First-principles data

At the HSE06@PBE level, rhombohedral In2SeS [R3m] shows a calculated smallest direct gap of 1.042 eV.

At the GW (G₀W₀@PBE) level, rhombohedral Mg2SSe [R-3m] shows a calculated band gap of 3.3 eV.

At the DFT (PBEsol) level, orthorhombic intermetallic Pt2In3Al [Cmmm] (biaxially strained by -1.5% in the (001) plane) shows a lattice constant a of 8.725 Å, a lattice constant b of 12.35 Å, a lattice constant c of 4.500 Å, a density of 10.43 g/cm³, a mean distance to the nearest neighbour of 2.632 Å and a shortest distance from Pt to its first shell of neighbours of 2.551 Å.

At the DFT (PBEsol) level, rhombohedral Ga2NAs [R3m] shows a density of 5.697 g/cm³, a mean distance to the nearest neighbour of 2.112 Å, a lattice constant a of 3.586 Å, a lattice constant c of 35.86 Å and a mean distance from the N site to its 4 nearest neighbours of 2.088 Å.

According to rVV10, hexagonal indium gallium selenide InGaSe2 [P6_3mc] (remark: without LO-TO splitting) has a highest zone-center phonon of 250 cm-1.

At the DFT-LDA level, hcp Cu shows a volume of 11 Å³/atom. Experimentally, Cu (Fm-3m) has a volume of 11.79 Å³/atom (293 K, diffraction).

At the DFT (PBE) level, rhombohedral intermetallic Nb7Co6 [R-3m] (biaxially strained by -0.75% in the (0001) plane) shows a strain normal to the (0001) plane of 0.626 %.

According to DFT (PBE), orthorhombic chromium niobium oxide CrNbO4 [Cmmm] (uniaxial [010] strain of +2.25%, laterally clamped) has a density of states within about 0.2 eV of the Fermi level of 0.157 states/eV per atom, a spin polarisation near the Fermi level of 95.46 %, a largest spin moment on one atom of 2.342 μB, an energy relative to the unstrained cell of 5.879 meV/atom and a uniaxial stress, positive in tension of 7.269 GPa.

At the DFT (PBEsol) level, monoclinic vanadium selenide V3Se4 [C2/m] (biaxially strained by -1% in the (001) plane) shows a magnetic moment of 0.3 μB/atom.

At the MACE-MPA-0 (machine-learned potential) level, tetragonal strontium tin ruthenium oxide Sr2SnRuO6 [I4/m] (remark: without LO-TO splitting) shows a highest zone-center phonon of 681 cm-1.

At the PET-OMAD-S (machine-learned potential) level, rhombohedral ZnPbSSe [R3m] shows a formation energy of -0.5 eV/atom.

At the DFT (PBEsol) level, trigonal cesium vanadium molybdenum oxide CsVMo2O8 [P-3m1] (external pressure of 8 GPa) shows a calculated band gap of 0.0 eV.

According to PBE+U, LiCo2Ga3O8 [Pmna] has a magnetic moment of 0.0 μB/atom.

According to PBE+D3(BJ), trigonal W2Se3Te [P3m1] (biaxially strained by -1% in the (0001) plane) has a strain normal to the (0001) plane of 0.401 %.

At the DFT (PBEsol) level, CsKCa2P2 [Pmmm] shows a density of states within about 0.2 eV of the Fermi level of 0.313 states/eV per atom.

At the DFT (PBE) level, trigonal Na3BiSbCl9 [P3m1] shows a calculated smallest direct gap of 2.785 eV.